Calculated properties

With DFT (PBE), we obtain for the (100) surface of PdCu$_5$ (C2/m, #12) (film 6.3 angstroms in thickness) a work function Φ of 4.9 eV. Calculations on a neutral Ti vacancy defect (site 1 of 2) in ZrTi$_2$H$_3$ (Ama2, #40) (24-atom supercell) with DFT-LDA yield an electronic DOS in a window of about ±0.4 eV centered on the Fermi energy of 0.667 states/eV per atom. Calculations on BeFeCo$_2$ (Fm$\bar{3}$m, #225) with WC (remark: doubtful: it includes the strain energy of another functional's geometry) yield an energy relative to the composition-weighted average of BeCo and FeCo in their Pm$\bar{3}$m forms of 0.133 meV atom⁻¹. Calculations on the (10$\bar{1}$0) surface of Mg$_6$S$_3$Te$_2$Se (P31m, #157) (film 6.4 angstroms in thickness) with HSE06@PBE yield an electron affinity (EA) of 3.0 eV. Calculations on Cd$_2$HgSeTe$_2$ (P3m1, #156) with DFT (PBE) (remark: doubtful: it includes the strain energy of another functional's geometry) yield a formation energy per atom of -0.4 eV per atom. With PBE+D3(BJ), we obtain for the (100) surface of MgZn$_5$O$_6$ (C2, #5) (film 9.7 angstroms in thickness) (remark: doubtful: it includes the strain energy of another functional's geometry) a γ$_{surf}$ of 1.3 J/m². With HSE06@PBE, we obtain for the (110) surface of chalcopyrite silver aluminum selenide (film 8.4 angstroms in thickness) a calculated E$_g$^dir of 2.801 eV. Measurements on bulk AgAlSe2 (I-42d) find a band gap of 2.55 eV. Calculations on polydymite (trinickel tetrasulfide) with optB86b-vdW yield an electronic DOS in a window of about ±0.4 eV centered on the Fermi energy of 0.577 states/eV per atom. With DFT (PBE), we obtain for calcite-type FeBO3 (R-3c) a unit-cell parameter a of 4.660 Å and a lattice parameter c of 14.65 Å. As measured, it has a = 4.628, c = 14.488 Å (calcite type, 298 K, X-ray powder diffraction). Calculations on the (11$\bar{2}$0) surface of ordered Na$_{0.5}$Li$_{2.5}$P (P3m1, #156) (film 4.3 angstroms in thickness) with DFT (PBEsol) yield an electron affinity (EA) of 2.2 eV. With r2SCAN meta-GGA, we obtain for In$_3$Al$_6$CN$_8$ (P1, #1) (closely spaced impurity pair) a closest separation of the C atom pair of 2.026 Å. With DFT (PBEsol), we obtain for the (11$\bar{2}$0) surface of Li$_3$LaCSe (P3m1, #156) (film 10.1 angstroms in thickness) (remark: doubtful: it includes the strain energy of another functional's geometry) a γ$_{surf}$ of 0.7 J/m². With DFT (PBEsol), we obtain for the (001) surface of Ti$_3$CN$_2$ (I4/mmm, #139) (film 12.7 angstroms in thickness) a γ$_{surf}$ of 1.3 J/m². Calculations on Sc substituting for Mg in C15 MgZn2 (Fd-3m) (1 in 8) with r2SCAN meta-GGA yield a unit-cell parameter a of 7.289 Å, an avg. dopant–NN distance (16 neighbors) of 3.038 Å and a relative change in volume per atom of 0.651 %. With HSE06@PBE, we obtain for the (11-20) surface of wurtzite AlSb (P63mc) (6.5 Å film) an ionization potential of 5.3 eV. As measured, AlSb (phase not stated) has an ionisation energy of 5.22 eV (photothreshold). Calculations on the (100) surface of ordered Mg$_{0.2}$Hg$_{0.8}$S (I$\bar{4}$m2, #119) (film 4.1 angstroms in thickness) with DFT (PBEsol) yield a γ$_{surf}$ of 0.2 J/m².